Computed values

HfTiV2Si4 (Pmmm) | PET-MAD-S 1.6 (machine-learned potential) (remark: without LO-TO splitting) | highest Γ-point phonon frequency 376 1/cm
K2NaGaP2 (Ibam), uniaxial strain ε = -3% along [010] | PET-OMAD-S (machine-learned potential) | volume per atom 25 Å³/atom; vs lab value: unstrained K2NaGaP2 (Ibam): volume = 25.56 Å³/atom (diffraction)
ordered Mg0.6Zn0.4O (R-3m), external pressure of 8 GPa | r2SCAN+rVV10 | harmonic average of the effective mass of holes over crystal directions 1.207 m_0
ordered Sn0.25Si0.25Ge0.5 (P3m1) | GFN1-xTB (tight binding) | lowest zone-center optical phonon frequency (negative if imaginary) 40.76 1/cm
CoTiSn (P6_3/mmc), (10-10) plane strained biaxially by +1% | PBE | lattice constant c 5.588 angstrom | crystal density 7.869 g/cm3 | average nearest-neighbour interatomic distance 2.635 angstrom | shortest center-to-vertex distance in the Co coordination polyhedron 2.556 angstrom | maximum distance from Co to its first-shell neighbors 2.945 angstrom | (10-10) out-of-plane strain -1.011 %
ordered LiCl0.75Br0.25 (Cmmm), uniaxial strain ε = -2% along [100] | PET-OMAD-S (machine-learned potential) (remark: without LO-TO splitting) | highest Γ-point phonon frequency 415 1/cm
BaRu2P2 (I4/mmm) | r²SCAN | electronic DOS in a window of about ±0.2 eV centered on the Fermi energy 0.323 states/eV per atom
Na6SiWO8 (P2), (100) plane strained biaxially by +1% | LDA (remark: doubtful) | harmonic average of the effective mass of holes over crystal directions 2.789 m_0
HfSiC2 (P3m1) | HSE06@PBE | calculated band-gap energy 1.5 eV
PbHfO2S (P4/mmm) | PBEsol | calculated direct band gap 1.352 eV
1T-SnSe2 (P-3m1) | PBE+D3(BJ) (remark: without LO-TO splitting) | highest Γ-point phonon frequency 240 1/cm
rock-salt CuO, external pressure of 16 GPa | PBE | density of states at the Fermi level 0.696 states/eV per atom | mean magnitude of the group velocity on the Fermi surface 4.813 10⁵ m/s
PtSe2, freestanding sheet, +0.75% in-plane biaxial strain | PBEsol | energy difference ΔE with respect to the unstrained lattice 1.042 meV per atom | average in-plane stress (tensile positive) 0.708 N/m
TaNbCN (Pmm2), +2.4% biaxial strain in the (010) plane | PBEsol (remark: without LO-TO splitting) | highest Γ-point phonon frequency 602 1/cm
HgAl3 (P-6m2) | PET-MAD-S 1.6 (machine-learned potential) | volume per atom 18 Å³/atom
CsCl-type HgMn, uniaxial strain ε = +0.5% along [001] | PBEsol | crystal density 12.55 g/cm3 | average nearest-neighbour interatomic distance 2.800 angstrom | shortest center-to-vertex distance in the Mn coordination polyhedron 2.800 angstrom | maximum distance from Mn to its first-shell neighbors 2.800 angstrom | average strain perpendicular to the loading direction -0.252 %